Simulation summary

r2SCAN+U fit to orders, Monte Carlo predicts that Cs2NiPdF6 (P4/mmm) has a T_N (fit to magnetic configurations) of 482 K.

G0W0@r2SCAN, before the exciton predicts that KSeH (P21/m) has a one-shot GW bandgap before subtracting the exciton binding energy of 5.20 eV.

DFT (LDA) predicts that dehydroxylated pyrophyllite (Al2Si4O11) (P-1) (compare: mixture) has a LDA equilibrium volume of 12.63 A^3/atom and an E_f (LDA) of -3.164 eV atom⁻¹. Experimentally, Al2Si4O11 (P-1) has a volume of 13.02 Å³/atom (diffraction).

DFT (r2SCAN) gives KAgIrF7 (C2/c) an E_f of -1.9 eV atom⁻¹.

DFT (r2SCAN) predicts that ytterbium oxysulfide (P-3m1) (remark: the magnetic order is undecided) has a largest site-resolved magnetic moment of 0.90 μ_B, a saturation magnetization of 0.00 T and an energy of the lowest non-ferromagnetic order relative to the ferromagnetic state of -1 meV per magnetic atom. In experiments on it, the ordered moment is 1.66 μB (for Yb, 1.5 K).

r2SCAN+U gives rubidium tetrafluoroferrate(III) (Pbcm) a theoretical density of 3.93 g/cm^3 and an E_hull (compound itself excluded from the hull) of -13 meV atom⁻¹.

DFT (r2SCAN) gives CeCoIn5 (P4/mmm) a calculated E_gap of 0.0 eV. Measurements on CeCoIn5 (P4/mmm) find a band gap of 0 eV (a metal, no gap).

PBE+U gives Fe3CrO6 (R3) a magnetic moment of 0.0 Bohr magnetons per atom.

DFT (r2SCAN) predicts that LaIr3In4 (P4/mmm) has a theoretical density of 11.13 g/cm^3, an atomisation energy per atom of 4.81 eV atom⁻¹ and an electronic density of states at the Fermi level N(E_F) of 0.65 per eV per atom.

hybrid DFT (HSE06) gives LuCd2NbO6 (R3) a calculated smallest direct band-gap energy E_g,dir of 4.08 eV, a theoretical density of 7.41 g/cm^3 and an E_hull (compound itself excluded from the hull) of 45 meV atom⁻¹.

r2SCAN+rVV10 gives calcium indium sulfide (P-3m1) an average volume per atom of 26 A^3/atom. As measured, CaIn2S4 (Fd-3m) has a volume of 22.33 Å³/atom (diffraction).

DFT (r2SCAN) gives KVTcO5 (C2/c) a calculated smallest direct band-gap energy E_g,dir of 0.68 eV.

DFT (r2SCAN) predicts that NbBe4Si (P-6m2) has a magnetic moment of 0.0 Bohr magnetons per atom.

r2SCAN+rVV10 predicts that rhenium tetrachloride (P2/c) has a largest site-resolved magnetic moment of 1.63 μ_B, a saturation magnetization of 0.00 T and an energy of the lowest non-ferromagnetic order relative to the ferromagnetic state of -15 meV per magnetic atom.

DFT (r2SCAN) gives RbFeScF6 (I-4m2) a magnetic moment of 0.4 Bohr magnetons per atom.

DFT-PBE predicts that Mn5Co7Si4 (P-43m) has a theoretical density of 7.45 g/cm^3, an E_hull (compound itself excluded from the hull) of 7 meV atom⁻¹, an atomisation energy per atom of 4.96 eV atom⁻¹ and an electronic density of states at the Fermi level N(E_F) of 0.50 per eV per atom.